According to r²SCAN, MnPtGa$_4$ [R-3m, rhombohedral] has a crystal density of 8.46 g/cm³, a crystal binding energy relative to isolated atoms of 3.68 eV atom⁻¹ and a DOS(E$_F$) of 0.355 per eV per atom.

According to r²SCAN+rVV10, In20As9N11 [P21] (no spin) has a crystal density of 6.11 g/cm³, a crystal binding energy relative to isolated atoms of 3.51 eV atom⁻¹ and a DOS(E$_F$) of 0.004 per eV per atom.

According to r²SCAN, Co$_3$Rh$_4$Sb [P4/mmm, tetragonal] has a net magnetization of 0.42 μB per atom.

At the r²SCAN+rVV10 level, Ho$_2$CrO$_2$S$_4$ [P2$_1$/c, monoclinic] (remark: 4f moments left out) shows a site magnetic moment (max.) of 2.38 μB, a μ$_{0M}$ of 0.16 T, a magnitude of the spin polarisation P at the Fermi energy of 100 % and an energy change from FM to the most stable non-FM ordering of 7 meV per magnetic atom.

According to r²SCAN+U+rVV10, Ti$_2$SnO$_4$ [P-4, tetragonal] has a calculated bandgap energy of 0.00 eV.

At the r²SCAN level, magnesium metasilicate (MgSiO$_3$) [C2/c, monoclinic] shows a crystal density of 2.89 g/cm³, a decomposition energy (negative if stable) of 143 meV per atom and a crystal binding energy relative to isolated atoms of 5.91 eV atom⁻¹. In experiments on MgSiO3 (phase not stated), the density is 3.18 g/cm³.

At the r²SCAN+U level, Co2GaF7 [P-1] shows a formation energy from the elements of -2.57 eV atom⁻¹.

According to r²SCAN, NdFeC$_2$ [Cc, monoclinic] has a degree of spin polarisation of a current flowing in the best direction of 34 %, a maximum altermagnetic splitting ΔE$_{max}$ of 0.84 eV, an average altermagnetic spin splitting of 0.170 eV and an energy gain of the most stable altermagnetic configuration over the lowest non-altermagnetic one of 11.2 meV per magnetic atom.

According to r²SCAN+rVV10, LaCuSiTe$_4$ [Ama2, orthorhombic] (treated as non-magnetic) has a crystal density of 5.85 g/cm³ and a crystal binding energy relative to isolated atoms of 4.02 eV atom⁻¹.

According to r²SCAN+DMFT at 600 K with a fixed double counting, paramagnetic, MgFeGe [P4/nmm, tetragonal] (double counting: fixed, bands: r2scan, kelvin: 600) has a charge gap of the paramagnetic DMFT solution of 0.0 eV, a largest PM-state long-lived site magnetic moment along one axis calculated with DMFT of 0.58 μB and a highest DMFT-calculated instantaneous local moment along the quantization axis of 1.81 μB.

At the r²SCAN+rVV10 level, SnS$_3$ [P2$_1$/m, monoclinic] shows a mean atomic volume of 32.6 Å^3/atom.

At the r²SCAN+rVV10 level, Ni3CuGe3Si [Pm] shows a net magnetization of 0.00 μB per atom.

According to r²SCAN, MgCN2 [I-42d] has a bulk modulus B of 251 GPa.

According to r²SCAN, Sc$_2$Ta$_2$N [I4$_1$22, tetragonal] has a mean atomic volume of 17.3 Å^3/atom.

According to r²SCAN+rVV10, MgSnSe [P4/nmm, tetragonal] has a mean atomic volume of 22.7 Å^3/atom.

At the r²SCANh level, TeSeO$_4$ [Ima2, orthorhombic] shows a mean atomic volume of 15.7 Å^3/atom. Experimentally, TeSeO4 (P1) has a volume of 15.14 Å³/atom (diffraction).

At the r²SCAN level, TiV$_4$NiGa$_2$ [P-4m2, tetragonal] shows a net magnetization of 0.00 μB per atom.

At the r²SCAN level, Pa$_2$CrSi$_2$ [Cmcm, orthorhombic] shows a crystal density of 9.53 g/cm³, a decomposition energy (negative if stable) of 24 meV per atom, a crystal binding energy relative to isolated atoms of 5.50 eV atom⁻¹ and a DOS(E$_F$) of 1.08 per eV per atom.

According to r²SCAN, Ba$_2$CuO$_2$(BO$_3$) [P2$_1$, monoclinic] has a mean atomic volume of 15.5 Å^3/atom.

According to r²SCAN+rVV10, Fe$_4$VSe$_5$ [P2$_1$/m, monoclinic] has a mean atomic volume of 20.3 Å^3/atom.

According to r²SCAN, the (10-12) face of Ti$_2$WB$_2$C$_2$ [P-6m2, hexagonal] has a surface energy per unit area of 2.56 J/m2.

At the r²SCAN+rVV10 level, HgPd$_3$Te$_4$ [C2/m, monoclinic] shows a net magnetization of 0.00 μB per atom.

At the r²SCAN level, Mg$_4$Mn$_3$Ga$_3$ [Pmma, orthorhombic] shows a site magnetic moment (max.) of 3.56 μB, a μ$_{0M}$ of 0.00 T, a magnitude of the spin polarisation P at the Fermi energy of 0.00 % and an energy change from FM to the most stable non-FM ordering of -47 meV per magnetic atom.

According to GGA-PBEsol, the (110) surface of TaV2Mo2C3 [I4/mmm] has a surface energy per unit area of 2.18 J/m2.